HSE06 predicts that monoclinic lithium monoarsenide (LiAs) [P2$_1$/c, monoclinic] has a calculated smallest direct band-gap energy E$_g$,dir of 1.22 eV and a calculated E$_{gap}$ with SO coupling of 0.99 eV.
r2SCAN predicts that PbAs2O6 [P-31m] has an enthalpy of formation of -1.39 eV/atom.
r2SCAN gives a neutral iron vacancy defect in ErFe₂Si₂ [I4/mmm] (at the Fe-rich extreme) a formation energy of 1.75 eV.
r2SCAN predicts that cubic Zr$_6$Co$_7$Al$_{16}$ intermetallic [Fm$\bar{3}$m, cubic] has a bulk modulus K of 138 GPa.
r2SCAN gives Ca2PtTiO6 [P21/c] an atomic volume of 11.3 Å3/atom.
r2SCAN gives the (11$\bar{2}$0) facet of rhombohedral Fe$_3$Co$_2$ intermetallic [R$\bar{3}$m, rhombohedral] a WF of 4.91 eV.
r²SCAN+rVV10 gives tetragonal Ag$_{16}$CdGa$_8$Al$_7$Te$_{32}$ [I$\bar{4}$, tetragonal] an atomic volume of 30.4 Å3/atom.
a fit to the RPA's screening (on r²SCAN's bands) gives monoclinic RbUO$_3$Br [P2$_1$/m, monoclinic] an inverse screening length μ of 1.27 Å⁻¹.
r²SCAN+rVV10 predicts that orthorhombic lithium calcium antimonide LiCaSb [Pnma, orthorhombic] has a volumetric mass density of 3.85 g/cm³, a signed distance to the hull of all other phases (positive above) of -89 meV per atom and a cohesive energy of 3.32 eV/atom.
r2SCAN predicts that the (21$\bar{3}$1) facet of hexagonal iridium monoboride (IrB) [P$\bar{6}$m2, hexagonal] has a surface energy γ of 2.06 J/m².
RPBE predicts that a monoclinic nickel rhodium silicide Ni$_3$RhSi$_4$(012) slab [P2$_1$/m, monoclinic] (without spin polarization) has a surface energy γ of 1.34 J/m².
r2SCAN predicts that orthorhombic yttrium osmium boride YOsB$_2$ [Pnma, orthorhombic] has a bulk modulus K of 215 GPa.
HSE06 with spin-orbit coupling where it matters, at 300 K predicts that InAlSb2 [P-4m2] has a HSE06 hole DOS mass of 0.23 mₑ.
HSE06 gives tetragonal CaTm$_2$Ge$_4$O$_{12}$ [P4/nbm, tetragonal] (remark: 4f moments left out) a net spin moment of 0.00 μB per atom.
r²SCAN+U gives a neutral vacant vanadium site (Va$_{V}$) in monoclinic Ba$_2$VO(PO$_4$)$_2$ [C2/c, monoclinic] a change in total cell magnetization due to one vacancy of -5 Bohr magnetons.
r²SCAN+rVV10 predicts that the iron interstitial (Fe$_{i}$) in orthorhombic Cd$_2$ZnSe$_2$S [Cmc2$_1$, orthorhombic] (remark: may include the filling of a band) has an interstitial iron binding energy of -3.03 eV.
r²SCAN+rVV10 gives monoclinic Bi$_3$AsTe$_3$ [P2$_1$/m, monoclinic] an enthalpy of formation of -0.13 eV/atom.
r2SCAN gives Ta5W3 [P4/mmm] a shear modulus of 65 GPa and a Young's modulus E of 179 GPa.
r2SCAN gives bixbyite indium sesquioxide [Ia$\bar{3}$, cubic] a volumetric mass density of 7.04 g/cm³ and a cohesive energy of 4.51 eV/atom. Experiment gives it a density of 7.18 g/cm³ (cubic, 298 K) and a cohesive energy of 4.4626 eV per atom (cubic, 0 K).
r2SCAN predicts that tetragonal Fe$_2$NiPt$_4$Cu intermetallic [P4mm, tetragonal] has a bulk modulus K of 220 GPa.
LDA predicts that orthorhombic Ac$_4$GeTe$_3$ [Cmmm, orthorhombic] has a bulk modulus K of 59 GPa.
r2SCAN gives triclinic Au$_9$Ge$_2$O$_8$(NO$_3$) [P1, triclinic] a calculated band gap of 0.10 eV.
r²SCAN+rVV10 gives AuSi [Cmcm] a bulk modulus K of 63 GPa.
r²SCANh gives tetragonal Be$_{16}$Ge$_{15}$SbAs$_{32}$ [P$\bar{4}$, tetragonal] an enthalpy of formation of -0.23 eV/atom.
r²SCAN+rVV10 predicts that ScGe3 [Cmcm] has an atomic volume of 18.3 Å3/atom.
r2SCAN predicts that the nitrogen interstitial (N$_{i}$) in rhombohedral platinum silicide PtSi$_{64}$ [R$\bar{3}$m, rhombohedral] has a partial atomic volume of a single added N atom of 8.5 Å^3 and a ΔM$_{tot}$ of the cell on adding one N atom of 0.00 Bohr magnetons.
r2SCAN gives tetragonal SrMg$_3$SiN$_4$ [I4$_1$/a, tetragonal] an enthalpy of formation of -1.18 eV/atom.
r²SCAN+rVV10 predicts that tetragonal barium magnesium germanide BaMg$_2$Ge$_2$ [I4/mmm, tetragonal] has a net spin moment of 0.00 μB per atom.
r²SCAN+rVV10 gives an orthorhombic strontium rhodium antimonide Sr$_3$Rh$_2$Sb$_3$(001) slab [Cmcm, orthorhombic] a surface energy γ of 0.69 J/m².
a Pourbaix diagram (r²SCAN, with tabulated energies of ions and oxides) gives L12 Ni$_3$Ge (pH: 7) a Pourbaix decomposition energy at pH 7 and 1.23 V of 2.97 eV/atom, an atomic fraction lost to dissolution or gas evolution at pH 7 and 1.23 V (excluding O and H) of 100 % and a Pilling–Bedworth ratio for the O-containing solids formed at pH 7 and 1.23 V of 0.0.
r²SCAN+rVV10 predicts that monoclinic CaAl(HPO$_4$)(PO$_4$)·2H$_2$O [P2$_1$, monoclinic] has an enthalpy of formation of -2.21 eV/atom.
r2SCAN predicts that trigonal silver indium aluminum oxide Ag$_2$InAlO$_4$ [P$\bar{3}$m1, trigonal] has a shear modulus of 39 GPa and a Young's modulus E of 107 GPa.